{"formula": "Ir2ZnB2", "sg": "I4/mmm", "xc": "PBE", "mean atomic volume [A^3/atom]": 11.4, "measured": "volume 11.08 Å³/atom (diffraction)"}
{"formula": "Cd1 Mg1 O6 Sn4", "sg": "P3m1", "xc": "PBE", "mean atomic volume [A^3/atom]": 18.8}
{"formula": "TiO2", "sg": "Fd-3m", "xc": "PBE", "mean atomic volume [A^3/atom]": 24.6, "measured": "TiO2 (P42/mnm): volume 10.41 Å³/atom (diffraction)"}
{"formula": "S7 Se1 W4", "sg": "Pm", "case": "(001) in-plane biaxial strain of -2.4%", "xc": "PBE+D3(BJ)", "mean atomic volume [A^3/atom]": 17.0}
{"formula": "Ir3 O8 Rh1", "sg": "Cmmm", "xc": "vdW-DF", "mean atomic volume [A^3/atom]": 11.2}
{"formula": "Ir1 Ru1 Si4", "sg": "R-3m", "case": "at 2.5 GPa", "xc": "PET-OMAD-S (machine-learned potential)", "mean atomic volume [A^3/atom]": 14.7}
{"formula": "K2PtCl6-type rubidium hexachlorotitanate", "xc": "PBEsol", "mean atomic volume [A^3/atom]": 26.7, "measured": "volume 27.13 Å³/atom (diffraction)"}
{"formula": "Ge1 Si1 Ti2", "sg": "Pmmm", "case": "(001) in-plane biaxial strain of -0.5%", "xc": "PET-OMAD-S (machine-learned potential)", "mean atomic volume [A^3/atom]": 14.8}
{"formula": "Mo1 N3 W2", "sg": "R3", "xc": "PBEsol", "mean atomic volume [A^3/atom]": 11.5}
{"formula": "Ca1 In2 Se4", "sg": "Aem2", "xc": "PBEsol", "mean atomic volume [A^3/atom]": 27.9}
{"formula": "CdI2-type palladium ditelluride", "case": "(0001) in-plane biaxial strain of +1.2%", "xc": "PBEsol", "mean atomic volume [A^3/atom]": 24.1, "measured": "unstrained PdTe2 (P-3m1): volume 23.90 Å³/atom (113 K, diffraction)"}
{"formula": "SiSe2", "sg": "P63/mmc", "xc": "rev-vdW-DF2", "mean atomic volume [A^3/atom]": 20.4, "measured": "SiSe2 (Ibam): volume 28.25 Å³/atom (diffraction)"}
{"formula": "CsHfF3", "sg": "Pm-3m", "xc": "CHGNet 0.3.0 (machine-learned potential)", "mean atomic volume [A^3/atom]": 18.2}
{"formula": "Ta2NbWC4", "sg": "P-6m2", "case": "-1% biaxial strain in the (0001) plane", "xc": "PBEsol", "mean atomic volume [A^3/atom]": 10.9}
{"formula": "Fe4 Mn1", "sg": "I4/mmm", "case": "(001) in-plane biaxial strain of +1%", "xc": "MEAM (force field)", "remark": "doubtful: it relaxed to a cell whose proportions differ from the given one's by over 8%", "mean atomic volume [A^3/atom]": 11.9}
{"formula": "CdPbSi2O7", "sg": "C2", "xc": "SevenNet-0 (machine-learned potential)", "mean atomic volume [A^3/atom]": 13.1}
{"formula": "Ba1 O9 Sr2 Ti3", "sg": "P-3m1", "case": "(0001) in-plane biaxial strain of +0.5%", "xc": "r2SCAN", "mean atomic volume [A^3/atom]": 12.3}
{"formula": "La2YAl3O9", "sg": "Cmmm", "case": "+2.4% biaxial strain in the (001) plane", "xc": "PBEsol", "mean atomic volume [A^3/atom]": 10.8}
{"formula": "HfSi2 (hafnium disilicide)", "sg": "Fm-3m", "xc": "PBEsol", "mean atomic volume [A^3/atom]": 19.7, "measured": "HfSi2 (Cmcm): volume 16.23 Å³/atom (diffraction)"}
{"formula": "CuIn2Al3O8", "sg": "Cm", "case": "+0.8% biaxial strain in the (001) plane", "xc": "SevenNet-l3i5 (machine-learned potential)", "mean atomic volume [A^3/atom]": 11.5}
{"formula": "Al1 N3 Sc1 Y1", "sg": "I4mm", "case": "at 9 GPa", "xc": "PBE", "mean atomic volume [A^3/atom]": 11.4}
{"formula": "Mo1 Se2 Te2 W1", "sg": "P-6m2", "case": "+2% [11-20] uniaxial strain", "xc": "LDA", "mean atomic volume [A^3/atom]": 21.9}
{"formula": "Bi2 Ge1 Te4", "sg": "I-4m2", "xc": "PBE", "mean atomic volume [A^3/atom]": 34.0, "measured": "Bi2 Ge1 Te4 (R-3m): volume 29.61 Å³/atom (diffraction)"}
{"formula": "N1 Nb2 O1 P1", "sg": "P2/m", "xc": "PBE", "mean atomic volume [A^3/atom]": 17.9}